Calculated properties

r2SCAN run on hexagonal diamond silicon in P6_3/mmc, (10-10) in-plane biaxial strain of -1.5% finished: theoretical direct band gap = 1.183 eV [experiment: unstrained Si (diamond, Fd-3m): smallest direct gap 3.4 eV (approximate)]
LAK run on antiperovskite Ca3NBi in Pm-3m finished: theoretical direct band gap = 0.517 eV
r²SCAN+rVV10 run on CdZnSSe in R3m finished: theoretical direct band gap = 1.094 eV [experiment: Cd0.5Zn0.5S0.5Se0.5 (wurtzite, P63mc): band gap 2.43 eV (film, 300 K, optical transmission)]
r2SCAN run on BeZnS2 in P-4m2 finished: theoretical direct band gap = 3.633 eV
GW (G0W0@PBE) run on cubic BAs in F-43m, at 16 GPa finished: theoretical direct band gap = 4.264 eV [experiment: BAs (F-43m) at ambient pressure: smallest direct gap 4.12 eV (298 K, ellipsometry)]
r2SCAN run on cubic SrF2 in Fm-3m finished: theoretical direct band gap = 7.731 eV
HSE06@PBE run on CuAu-ordered Ga0.5Al0.5As in P-4m2 finished: theoretical direct band gap = 1.825 eV
HSE06@PBE run on CaBe2As2 in P-3m1 finished: theoretical direct band gap = 2.275 eV
PBE0@PBE run on AgNO3 (silver nitrate) in R-3c, at the lattice parameters of NaNO3 finished: theoretical direct band gap = 4.051 eV
HSE06 run on half-Heusler TiNiSi, at 5 GPa finished: theoretical direct band gap = 1.791 eV
HSE06 run on ordered Sc0.5Ga0.5N in P3m1, (0001) biaxial strain, ε∥ = +3%, ε⊥ = 0 finished: theoretical direct band gap = 2.896 eV
BLYP+D3 run on CsO (cesium peroxide) in Immm, (001) biaxial strain, ε∥ = +2.4%, ε⊥ = 0 finished: theoretical direct band gap = 1.791 eV
mBJ run on InAl2N3 in I-4m2 finished: theoretical direct band gap = 2.708 eV
PBE run on rock-salt barium oxide finished: theoretical direct band gap = 2.133 eV [experiment: smallest direct gap 3.98 eV (NaCl type, single crystal, 2 K, direct gap at X point)]
GW (G0W0@PBE) run on antifluorite beryllium carbide, +1.6% uniaxial strain parallel to [111] finished: theoretical direct band gap = 4.954 eV
GW (G0W0@PBE) run on Na2Te (sodium telluride) in Fm-3m finished: theoretical direct band gap = 3.501 eV